formula	symmetry	system	experimental value	functional	remark	result
cobalt metal (Co)	Fm-3m, #225	-	Young's modulus 199.7 GPa (β (fcc), 298 K), C11 225 GPa (298 K); Co (ε, hexagonal, P63/mmc): shear modulus 76 GPa	PBEsol	-	near-Fermi-level density of states (DOS, window half-width ≈ 0.2 eV) 1.115 states/eV per atom; Fermi-surface average of vF 3.825 10⁵ m/s; spin polarization around the Fermi energy -73.81 %; G_VRH 120.4 GPa; polycrystalline Young's modulus (Hill) 311.2 GPa; single-crystal elastic constant C11 344.6 GPa
MgLa2CrO6	R-3, #148	-	-	LDA	-	net spin moment 0.20 Bohr magnetons per atom
MgHg3S4	R3m	+1% uniaxial strain along [1-100]	-	r2SCAN	-	V/N 25.3 Å³ per atom
MnFe5CoNi	Immm	-1.5% biaxial strain in the (001) plane	-	PBEsol	-	near-Fermi-level density of states (DOS, window half-width ≈ 0.2 eV) 1.186 states/eV per atom; spin polarization around the Fermi energy -4.53 %; largest on-site spin moment 2.389 Bohr magnetons; energy relative to the unstrained structure 3.319 meV atom⁻¹; average in-plane stress (tensile positive) -3.018 GPa
ordered AlSe0.5S0.5	P-6m2, #187	-	-	LDA	-	direction-averaged hole mass mh (harmonic mean) 0.466 m_0; G_VRH 19.64 GPa; polycrystalline Young's modulus (Hill) 49.36 GPa; single-crystal elastic constant C11 108.3 GPa; single-crystal elastic constant C12 28.17 GPa
LiNbO3-type ZnTiO3	R3c	+3.6% uniaxial strain along [0001], other dimensions held	-	PET-OMAD-S (machine-learned potential)	-	energy relative to the unstrained structure 9.672 meV atom⁻¹; uniaxial normal stress (compression negative) 8.058 GPa
ordered Li2Si0.5Ge0.5S3	Cm, #8	ε_biax = +3% in the (001) plane	-	r2SCAN	-	energy relative to the unstrained structure 8.010 meV atom⁻¹; average in-plane stress (tensile positive) 2.225 GPa
FeBi2	I4/mcm, #140	↑↓↑↓ spin order	-	LDA	-	net spin moment 0.00 Bohr magnetons per atom
Heusler MnPd2In	-	ε_biax = +3% in the (001) plane	-	SevenNet-l3i5 (machine-learned potential)	-	energy relative to the unstrained structure -1.060 meV atom⁻¹; average in-plane stress (tensile positive) 0.060 GPa
Zr5NbC5	C2/m	-	-	PBEsol	-	elastic Debye temperature θD 644.9 K
ordered InAl0.5Ga0.5Se3	R3m, #160	-	-	HSE06+D3(BJ)	-	theoretical bandgap 1.42 eV
Pb3Cd2S3Te2	R3m, #160	under uniaxial strain of -1.5% in the [1-100] direction	-	HSE06	-	mean lateral strain ε_lat 0.647 %
C3H9ClSi	P2_1/m, #11	-	a = 6.292, b = 7.735, c = 6.745 Å (single crystal, 157 K, single-crystal X-ray diffraction, on the paper's own axes)	HSE06+D3	-	a-axis length 6.265 Å; lattice constant b 7.626 Å; cell parameter along the c axis 6.556 Å; calculated density 1.152 g/cm^3; avg. NN distance rNN 1.218 Å; conventional unit cell angle β 91.42 degrees
HfTiPd4	P4/mmm	-	-	OFR2	doubtful: it includes the strain energy of another functional's geometry	ΔE relative to the Cmmm configuration 2.137 meV atom⁻¹
Co3IrNi2	P2/m, #10	-	-	LDA	-	near-Fermi-level density of states (DOS, window half-width ≈ 0.2 eV) 1.334 states/eV per atom; spin polarization around the Fermi energy -46.97 %; largest on-site spin moment 1.570 Bohr magnetons
Mn3Cu	Pmmn	-0.75% uniaxial strain along [001]	-	PBEsol	doubtful	near-Fermi-level density of states (DOS, window half-width ≈ 0.2 eV) 1.054 states/eV per atom; spin polarization around the Fermi energy 15.59 %; largest on-site spin moment 1.095 Bohr magnetons; energy relative to the unstrained structure 2.514 meV atom⁻¹; uniaxial normal stress (compression negative) -4.388 GPa